{"compound": "Ag2CdGeSe2Te2", "space_group": "P1", "method": "r2SCAN meta-GGA", "volume per atom [Å³/atom]": 29.2}
{"compound": "monoclinic Al3GaP2Sb2", "space_group": "Pm", "method": "PET-OMAD-S (machine-learned potential)", "volume per atom [Å³/atom]": 24.3}
{"compound": "orthorhombic In2NAs", "space_group": "Pmc21", "method": "DFT (PBEsol)", "volume per atom [Å³/atom]": 21.0}
{"compound": "Cu2AlTeSe2", "space_group": "Cmc21", "method": "MACE-MPA-0 (machine-learned potential)", "volume per atom [Å³/atom]": 23.9}
{"compound": "tetragonal Rb2TcCl2Br4", "space_group": "I4/mmm", "method": "DFT (PBEsol)", "volume per atom [Å³/atom]": 28.8}
{"compound": "La2Cu2O5", "space_group": "C2/m", "method": "SevenNet-0 (machine-learned potential)", "volume per atom [Å³/atom]": 14.3, "measured": "La2Cu2O5 (Pbam): volume = 12.52 Å³/atom (296 K, diffraction)"}
{"compound": "triclinic Re2STe3", "space_group": "P-1", "method": "rVV10", "volume per atom [Å³/atom]": 24.8}
{"compound": "monoclinic Pt2S3Te", "space_group": "Pm", "method": "rev-vdW-DF2", "volume per atom [Å³/atom]": 19.8}
{"compound": "rhombohedral Sn3P4", "space_group": "R-3m", "method": "DFT (PBEsol)", "volume per atom [Å³/atom]": 23.9}
{"compound": "NiAs-type VS", "method": "DFT (PBEsol)", "volume per atom [Å³/atom]": 12.9, "measured": "volume = 14.21 Å³/atom (diffraction)"}
{"compound": "cubic PdPt3Cu4", "space_group": "Im-3m", "method": "PET-OMAD-S (machine-learned potential)", "volume per atom [Å³/atom]": 13.1}
{"compound": "orthorhombic Ta2NbMo9", "space_group": "Immm", "method": "r2SCAN meta-GGA", "volume per atom [Å³/atom]": 16.1}
{"compound": "tetragonal Ti2Co2Cu2GaIn", "space_group": "P-4m2", "method": "r2SCAN meta-GGA", "volume per atom [Å³/atom]": 13.5}
{"compound": "Zr3TiSe8", "space_group": "P-3m1", "method": "GFN1-xTB (tight binding)", "remark": "doubtful: it relaxed to a cell whose proportions differ from the given one's by over 8%", "volume per atom [Å³/atom]": 23.0}
{"compound": "tetragonal Ca4In2O", "space_group": "I41/amd", "method": "r²SCAN+D3(BJ)", "volume per atom [Å³/atom]": 23.4}
{"compound": "hexagonal TaNbInC", "space_group": "P-6m2", "method": "PET-OMat-S (machine-learned potential)", "volume per atom [Å³/atom]": 16.0}
{"compound": "monoclinic BiIn3S6", "space_group": "P21/m", "method": "r2SCAN meta-GGA", "volume per atom [Å³/atom]": 24.1}
{"compound": "Mg3CdS4", "space_group": "P-43m", "method": "PBEsol+D3(BJ)", "volume per atom [Å³/atom]": 22.9}
{"compound": "monoclinic Al2SeS2", "space_group": "Cc", "method": "HSE06 hybrid DFT", "volume per atom [Å³/atom]": 23.2}
{"compound": "HfZrPt2Pd4", "space_group": "P4/mmm", "method": "DFT (PBEsol)", "volume per atom [Å³/atom]": 15.6}
{"compound": "rhombohedral KRb2TiCl6", "space_group": "R-3", "method": "r2SCAN meta-GGA", "volume per atom [Å³/atom]": 30.2}
{"compound": "orthorhombic PbCdSn2Se4", "space_group": "Pmmm", "method": "r2SCAN meta-GGA", "volume per atom [Å³/atom]": 26.7}
{"compound": "monoclinic Sr2LaLuF10", "space_group": "C2", "method": "SevenNet-0 (machine-learned potential)", "volume per atom [Å³/atom]": 14.6}
{"compound": "tetragonal Pd5Ni", "space_group": "P4/mmm", "method": "MACE-MPA-0 (machine-learned potential)", "volume per atom [Å³/atom]": 14.8}
{"compound": "tetragonal KVH2Cl2", "space_group": "P4/mmm", "method": "DFT (PBEsol)", "volume per atom [Å³/atom]": 17.6}
{"compound": "La2BiS", "space_group": "R-3m", "method": "DFT (PBEsol)", "volume per atom [Å³/atom]": 29.6}
{"compound": "monoclinic SrAsP2", "space_group": "Cm", "method": "MACE-MPA-0 (machine-learned potential)", "volume per atom [Å³/atom]": 23.6}
{"compound": "cubic Co7Pt", "space_group": "Fm-3m", "method": "PET-OMat-S (machine-learned potential)", "volume per atom [Å³/atom]": 11.6}
{"compound": "orthorhombic BaSr3Rh2H10", "space_group": "Pmm2", "method": "DFT (PBEsol)", "volume per atom [Å³/atom]": 14.0}
{"compound": "tetragonal Zr5NbPt2", "space_group": "P-4m2", "method": "r²SCAN-L", "volume per atom [Å³/atom]": 19.8}
{"compound": "monoclinic BaCaN4", "space_group": "C2", "method": "r2SCAN meta-GGA", "volume per atom [Å³/atom]": 15.5}
{"compound": "orthorhombic RuCoCu2Al5", "space_group": "Imm2", "method": "DFT (PBEsol)", "volume per atom [Å³/atom]": 15.5}